Within r2SCAN, Mg2InGa3O8 (R-3m, No. 166) (ε_biax = -1.6% in the (0001) plane) (remark: doubtful) is found to have a hole mass (harmonic mean over directions) of 1.507 m_e. Within PBEsol, germanium(IV) nitride (I-43d, No. 220) (remark: doubtful) is found to have a hole mass (harmonic mean over directions) of 1.503 m_e. In2AlP3 (P3m1, No. 156) (-0.8% [0001] uniaxial strain) was studied in PBE, where its lattice constant a equals 4.107 Å, its lattice constant c equals 9.976 Å, its density equals 3.983 g/cm³, its mean distance to the nearest neighbour equals 2.468 Å, its shortest distance from In to its first shell of neighbours equals 2.536 Å and its longest distance from In to its first shell of neighbours equals 2.573 Å. Within PBE, wurtzite AlN (P63mc) is found to have a lowest optical phonon at the zone centre (negative if imaginary) of 237.6 cm⁻¹, a mean electronic relative permittivity of 4.505, a long-wavelength refractive index (mean over directions) of 2.122 and a birefringence (extraordinary less ordinary index) of 0.052. As measured, it has an electronic permittivity of 4.6 and a refractive index of 2.15 (at 413.3 nm). Cd2HgZn3Se6 (P3m1) was studied in MACE-MPA-0+D3(BJ) (machine-learned potential), where its formation energy equals -0.5 eV/atom. Within r2SCAN, GeSi3C3Sn (Pm, No. 6) (P = 5 GPa) is found to have a density of states within about 0.2 eV of the Fermi level of 0.079 states/eV per atom. Within PET-MAD-S 1.6 (machine-learned potential), B2 WMo (Pm-3m) (+0.75% biaxial strain in the (001) plane) (remark: without LO-TO splitting) is found to have a highest zone-center phonon frequency of 177 cm-1. B3 magnesium telluride was studied in PET-OMAD-S (machine-learned potential), where its volume equals 33 Å³/atom. In experiments on MgTe (P63mc), the volume is 33.00 Å³/atom (diffraction).